DFT results

Compound	Symmetry	System	Theory	Remark	Result	observed
gold(I) sulfate	Fddd	nanosheet, 4 layers	r²SCAN+D3(BJ)	-	mean distance to the nearest neighbour 1.651 Å; height between the outermost atoms 13.83 Å; mean spacing of the layers 4.016 Å	-
Hf4SnZr3	Pmm2	V_Zr× (site 1 of 3), 32-atom cell, from the pure elements	PBEsol	-	formation energy 2.5 eV	-
BST50	P4mm	-	HSEsol	-	calculated widest gap near the Fermi level 3.262 eV; calculated gap between filled and empty levels 3.262 eV	Ba0.5Sr0.5TiO3 (alloy, Pm-3m): optical gap 3.05 eV (film, spin-coated at 5500 rpm on Si(100), annealed 850 C, reflectance Tauc plot)
Bi2KLiO6	R3	Li_i×, 30-atom cell	PBEsol	-	calculated gap between filled and empty levels 0.000 eV	-
LaYTa2O8	P2	P substituting for O (site 2 of 4), 1 in 16	HSE06@PBE	-	calculated widest gap near the Fermi level 1.443 eV; calculated gap between filled and empty levels 1.278 eV; net spin moment of the cell 1 μB; largest spin moment on one atom 0.264 μB	-
Mg2Y4Ni2CuAg	Amm2	-	PBEsol	-	formation energy -0.3 eV per atom	-
AlGa3N4	P3m1	-	optB88-vdW	-	calculated widest gap near the Fermi level 2.301 eV; calculated gap between filled and empty levels 2.301 eV	Al0.25Ga0.75N (alloy): optical gap 4.2 eV (film, nanostructure, 10 K, approximate absorption edge, waveguide layer in GaN quantum dot heterostructure, photoluminescence excitation)
cinnabar cadmium telluride(10-10) surface	P3121	9.1 Å film	PBE+D3(BJ)	doubtful: it includes the strain energy of another functional's geometry	surface energy 0.6 J/m²	-
AsIn3PSb	P3m1	-	PBEsol	-	lowest optical phonon at the zone centre (negative if imaginary) 28.39 cm⁻¹	-
L10 NiPt	P4/mmm	-	LDA	-	magnetic moment 0.5 μB per atom	Ni0.5Pt0.5 (alloy, Fm-3m): saturation moment per atom 0.22 μB (average moment per atom)
BN	Fmm2	sheet, 1 layer	HSE06@PBE	-	calculated band gap 5.6 eV	BN (hexagonal, P63/mmc): band gap 5.9 eV (monolayer, 298 K, approximate value)
ZrSnTi2Se8	-	sheet	PBEsol	-	formation energy -0.9 eV per atom	-
silicon ditelluride	-	In_Si in a sheet, 8.33% In	PBE	doubtful: the k-mesh, or the interpolation on it, may be too coarse	density of states within about 0.4 eV of the Fermi level 0.508 states/eV per atom	-
S8SnTiW2	C2/m	-	LDA	doubtful: it includes the strain energy of another functional's geometry	formation energy -0.8 eV per atom	-
AlGa2O6Sc	R3	N_O (site 2 of 2), 16.7% N	PBE	-	calculated widest gap near the Fermi level 2.686 eV; calculated gap between filled and empty levels 0.445 eV	-
GeO4Sn(010) surface	Cmmm	10.0 Å film	LDA	-	calculated smallest direct gap 0.766 eV	-
CdHgSSe	R3m	S_Se×, 28-atom cell, from the pure elements	r2SCAN	doubtful: it includes the strain energy of another functional's geometry	formation energy 0.1 eV	-
Ti2NbN3	I4/mmm	(001) surface, 19.2 Å film	r2SCAN	-	density of states within about 0.2 eV of the Fermi level 0.434 states/eV per atom	-
pyrite copper disulfide(001) surface	-	11.4 Å film	PBEsol	-	work function 5.2 eV	-
Cd3ZnS2Te2	Cmm2	-	r2SCAN	-	lattice constant a 8.589 Å; lattice constant b 8.715 Å; lattice constant c 6.061 Å	-
chromium tribromide	R-3	nanosheet, 1 layer	vdW-DF2	-	cleavage energy 0.3 J/m²	-
BrClOV	Imm2	-	PBE+D3(BJ)	-	volume 20 Å³ per atom	-
rocksalt thorium mononitride(001) surface	Fm-3m	12.8 Å film	LDA	-	density of states within about 0.2 eV of the Fermi level 0.429 states/eV per atom	-
Ge2O8SiSn	P1	-	PBEsol	doubtful: the cell and its end members may not have kept one structure	energy of mixing from GeSiO4 and GeSnO4 in the C2 structure -0.221 meV/atom	-
AlGa3O6	R3	-	SevenNet-0 (machine-learned potential)	-	volume 10 Å³ per atom	-
BiSbSeTe2	C2/m	-	r²SCAN+D4	doubtful: it includes the strain energy of another functional's geometry	formation energy -0.3 eV per atom	-
Ba3Cl4F4Sr	I4mm	-	PBE	-	mean electronic relative permittivity 2.910; long-wavelength refractive index (mean over directions) 1.706; birefringence (extraordinary less ordinary index) -0.013	-
rocksalt sodium chloride(110) surface	-	8.0 Å film	HSE06@PBE	-	calculated smallest direct gap 5.586 eV	bulk NaCl (NaCl structure, Fm-3m): band gap 8.6 eV
B2 iron rhodium(110) surface	-	8.4 Å film	LDA	doubtful: it includes the strain energy of another functional's geometry	surface energy 2.4 J/m²	-
HfSnS3Se	P3m1	neutral Se interstitial, 24-atom cell, from the pure elements	PBE+D3(BJ)	-	formation energy 2.0 eV	-
L12 Ag3Au(111) surface	Pm-3m	4.7 Å film	PET-MAD-S 1.6 (machine-learned potential)	-	surface energy 0.9 J/m²	-
TaNb3Co8	P-4m2	-	LDA	-	density of states within about 0.4 eV of the Fermi level 1.445 states/eV per atom	-